compound	symmetry	system	functional	result	experimental value
Rb2Zn3(SeO3)4	P21/c	-	AM05	volume per atom 19 Å^3/atom	volume = 17.32 Å³/atom (293 K, diffraction)
NaCl-type caesium fluoride	-	-	r2SCAN+D3	elastic constant C33 54.9 GPa; elastic constant C44 7.0 GPa; elastic constant C66 7.0 GPa	C44 = 7.75 GPa (300 K)
alpha-calcium silicon nitride	-	-	PBEsol	calculated lowest direct bandgap 3.50 eV	optical gap = 4.5 eV (at an unstated temperature, by diffuse reflectance)
L21 Rh2CuSn	-	-	vdW-DF2	cell length a 6.405 Å	a = 6.146 Å (Heusler)
CaB4O7	P21/c	-	revTPSS	volume per atom 10 Å^3/atom	-
ScF3 (scandium(III) fluoride)	Pm-3m	-	r2SCAN+rVV10	E_f -4.3 eV per atom	formation enthalpy = -1629.2 kJ/mol (298 K)
Ba2HgS5 (barium mercury sulfide)	Pnma	lattice parameters and atomic positions from r2SCAN+rVV10	G₀W₀@r2SCAN, plus r2SCAN's shift by spin-orbit coupling	calculated energy band gap 3.2 eV	-
B2 caesium chloride	-	-	SCAN	longitudinal elastic wave velocity 3.12 km/s; transverse sound speed cT 1.78 km/s; θD 180 K	longitudinal speed of sound = 2.839 km/s (CsCl structure, polycrystal, derived from elastic constants and density, VRH average), transverse speed of sound = 1.594 km/s (CsCl type, 286 K, Hill average from single-crystal constants, ultrasonic pulse), Debye temperature = 166 K
CsLu7Se11 (cesium lutetium selenide)	Cmce	lattice parameters and atomic positions from r2SCAN+rVV10	LC-ωPBE	calculated lowest direct bandgap 6.90 eV	-
CsCl-type ZrRu	-	-	r2SCAN	cohesive energy (Ec) 6.71 eV per atom	-
Cs2ZnGe3Te8	P212121	-	r2SCANh	cell length a 8.245 Å; unit-cell parameter b 13.687 Å; lattice parameter c 18.987 Å	a = 8.134, b = 13.114, c = 18.826 Å (293 K, diffraction, on the paper's own axes)
Re2C (rhenium carbide)	P63/mmc	-	HSEsol	E_f -0.2 eV per atom	-
double hexagonal close-packed lanthanum metal	-	-	revPBE+D3	spin moment of lanthanum 0.00 Bohr magnetons	-
YGG (YGG)	-	-	SCAN	E_f -2.8 eV per atom	-
YAP (yttrium monoaluminate)	-	-	PBE+D3	elastic constant C33 363 GPa; elastic constant C44 136 GPa; elastic constant C66 159 GPa	-
LuCo3B2 (lutetium cobalt boride)	P6/mmm	-	PBE0	cell length a 5.032 Å; lattice parameter c 2.932 Å	a = 4.959, c = 3.035 Å (diffraction)